With HSE06@PBE, we obtain for beta-Ga2O3 (100) (C2/m) (18.2 Å film) an electron affinity χ of 4.75 eV. Experiment gives it an electron affinity of 4 eV (single crystal, (100) face, photoemission spectroscopy). With GLLB-SC, we obtain for BaTiO3 (Amm2) a computed maximum bandgap in the neighbourhood of the Fermi energy of 4.130 eV and a computed E_gap (HOMO-LUMO) of 4.130 eV. When BaTiO3 (P4mm) is measured, the band gap is 3.3 eV (n-type). Calculations on Ca4ZnO5 (110) (I4/m) (21.1 Å film) with GLLB-SC yield a computed Eg (direct) of 5.514 eV. Calculations on β-NiMn (110) (10.1 Å film) with revPBE yield a DOS near EF (about ±0.2 eV) of 0.603 states/eV per atom, a degree of spin polarisation around EF of -31.51 % and a maximum site-projected spin moment of 3.773 Bohr magnetons. Calculations on P substituting for As (P_{As}) in ThCr2Si2-type BaRu2As2 (1 in 10) with PBEsol (remark: doubtful: it includes the strain energy of another functional's geometry) yield a substitutional energy of -0.84 eV. Calculations on the (11-20) surface of Na2TaNbO6 (R-3) (11.1 Å film) with WC yield an electron affinity χ of 3.55 eV. With r2SCAN, we obtain for the neutral Te vacancy (V_{Te}) in Na2Li2TeSe (R3m) (24-atom cell, from the pure elements) a ΔEf of 3.83 eV. With r2SCAN, we obtain for Ru2B3 (P63/mmc) a unit-cell parameter a of 2.910 angstrom and a lattice parameter c of 12.78 angstrom. Experimentally, it has a = 2.905, c = 12.812 Å (diffraction).